DFT results

| Compound | Space group | System | Functional | Result | lab value |
|---|---|---|---|---|---|
| Cl4ORe | I4, No. 79 | neutral oxygen vacancy, 30-atom cell | r²SCAN+rVV10 | computed widest band gap in the vicinity of the Fermi level 0.225 eV | - |
| NbO4Sc | Cmcm, No. 63 | - | DFT-HSE06 | mean atomic volume 14.3 Å³/atom | - |
| CrWOs6 | P-3m1 | - | DFT-r2SCAN | density 20.42 g cm⁻³; average distance from each atom to its closest neighbor 2.636 Å; unit-cell edge length a 5.465 Å; unit cell dimension c 8.657 Å; average distance from Cr to its 12 nearest neighbors 2.687 Å | - |
| Zr2TiCu | P4/mmm | - | PET-MAD-S 1.6 (machine-learned potential) | mean atomic volume 18.9 Å³/atom | - |
| NbRu3Ti2(101) | P4/mmm, No. 123 | 8.7 Å film | DFT-PBEsol | WF 3.93 eV | - |
| SrIrIn2 | Cmcm | (001) surface, 16.1 Å film | MACE-MPA-0 (machine-learned potential) | surface energy γ 0.75 J/m^2 | - |
| In2Te5 | C2/m | sheet, 4 layers | r²SCAN+D3(BJ) | energy of cleavage 0.33 J/m^2 | - |
| GaNbZn2 | P4/mmm, No. 123 | neutral zinc antisite on the niobium site, 32-atom cell | DFT-HSE06 | density of states within about 0.4 eV of the Fermi energy 0.221 states/eV per atom | - |
| HfN2Sc | P4/mmm, No. 123 | tin at the hafnium position, 1 in 8 | DFT-HSE06 | substitution energy E_sub 6.69 eV | - |
| Cu3SbSe4 | I-42m | - | PET-OMAD-S (machine-learned potential) | mean atomic volume 22.1 Å³/atom | volume = 22.59 Å³/atom (diffraction) |
| MgRhZn | I4/mmm, No. 139 | - | DFT-HSE06 | density of states within about 0.2 eV of the Fermi energy 0.325 states/eV per atom | - |
| As2SeTe2 | R-3m, No. 166 | two-dimensional crystal, 3 layers | mTASK | ionization potential 4.51 eV | - |